Calculated properties

Formula & Symmetry & Theory & Result & experiment \\
\hline
Na$_{2}$HgCl$_{4}$ & Cmmm, orthorhombic & HSE06+BSE & electron–hole binding energy of the lowest direct excitonic state 1.392 eV & - \\
ScCuO2 & P-421m & RS-DDH & theoretical smallest direct gap 2.291 eV & ScCuO2 (3-layer polytype, R-3m): optical gap 3.88 eV (powder, UV-vis absorption spectra) \\